First-principles data

A (0 0 1)-oriented surface of orthorhombic nickel monogermanide [Pnma] (film 8.8 angstroms in thickness) was studied in PBEsol (remark: doubtful: it includes the strain energy of another functional's geometry), where its surface energy per unit area equals 1.64 J m⁻².
An atomically thin sheet of NiO3P [No. 12] (2 monolayers) was studied in HSEsol (remark: not the ground state; doubtful: the step to a band edge, which was taken from another method's bands, may not hold here), where its calculated VBM–CBM gap equals 3.47 eV.
YTaO<sub>4</sub> (yttrium orthotantalate) [P2<sub>1</sub>] was studied in PBE (remark: doubtful: it includes the strain energy of another functional's geometry), where its heat of formation equals -3.22 eV/atom. Experiment gives YTaO4 (M' monoclinic, P2/c) a formation enthalpy of -2067 kJ/mol (powder, 298 K, oxide melt solution calorimetry with literature oxide enthalpies).
Within MS2, a Pb<sub>Tl</sub> center in Tl<sub>2</sub>VCS [P-6m2] (12.5% Pb doping) is found to have a density of states N(E) averaged over approximately E<sub>F</sub> ± 0.4 eV of 0.259 states/eV per atom, a spin polarization around the Fermi energy of 22.60 %, a total magnetic moment per cell of 4.119 Bohr magnetons and a largest local magnetic moment (spin contribution) of 1.354 Bohr magnetons.
CsCl (caesium chloride) [Pm-3m] was studied in LDA, where its cell parameter a equals 3.967 Å. Experiment gives CsCl (Pm-3m) a = 4.118 Å (CsCl type).
Within PBE+D3(BJ), a two-dimensional (2D) nanosheet of NbMoS<sub>2</sub>Se<sub>2</sub> [Pm] (thickness 1 layer) is found to have a density of states N(E) averaged over approximately E<sub>F</sub> ± 0.2 eV of 0.458 states/eV per atom.
Within EAM (force field), CoAg<sub>2</sub>Cu [Ama2] is found to have a V/N of 14.6 Å³/atom.
A Br<sub>I</sub><sup>0</sup> center (next to 2 Cs and 4 Rb) in Cs<sub>3</sub>Rb<sub>2</sub>Br<sub>2</sub>I<sub>3</sub> [I4/mmm] (pure-element reservoirs, 30-atom supercell) was studied in MACE-MPA-0 (machine-learned potential), where its energy of formation equals -0.45 eV.
An O<sub>F</sub> center (site 1 of 4) in CaPbF<sub>4</sub> [P2<sub>1</sub>/m] (6.25% O doping) was studied in PBEsol, where its cell parameter a equals 6.156 Å, its b-axis lattice constant equals 3.725 Å, its c lattice constant equals 7.281 Å, its average bond length at the dopant site (3 nearest neighbors) equals 2.334 Å and its relative change in mean atomic volume equals -1.511 %.
An O<sub>i</sub><sup>0</sup> center in Bi<sub>2</sub>O<sub>2</sub>Se (bismuth oxyselenide) [I4/mmm] (pure-element reservoirs, 25-atom supercell) was studied in LDA (remark: doubtful: it includes the strain energy of another functional's geometry), where its energy of formation equals -0.91 eV.
Within PBEsol, a (11-20)-oriented surface of KAsF<sub>6</sub> (potassium hexafluoroarsenate(V)) [R-3] (film 7.4 angstroms in thickness) is found to have an electron affinity of 4.30 eV.
Within HSE06@PBE, the (001) surface of rock-salt LiBr [Fm-3m] (13.8 Å film) is found to have an E<sub>vac</sub> − E<sub>VBM</sub> of 7.40 eV.